gamma′-NbCo3 was studied in RPBE, where its V/N equals 12.3 Å³/atom.

CsCl-type NiAl was studied in DFT (PBE), where its V/N equals 12.1 Å³/atom. When it is measured, the volume is 11.96 Å³/atom (diffraction).

Co3NiCu2 (Cm) was studied in DFT (PBE), where its lattice constant a equals 13.14 Å, its cell length b equals 2.504 Å, its length of lattice vector c equals 4.348 Å, its crystal density equals 8.916 g/cm^3, its mean distance to the closest neighbouring atom equals 2.448 Å and its angle between the a and c axes of the conventional cell equals 109.3 deg.

Within DFT (PBE), MoVN2 (P4/mmm) (remark: doubtful) is found to have an electronic density of states near the Fermi level (within about 0.2 eV) of 0.764 states/eV per atom.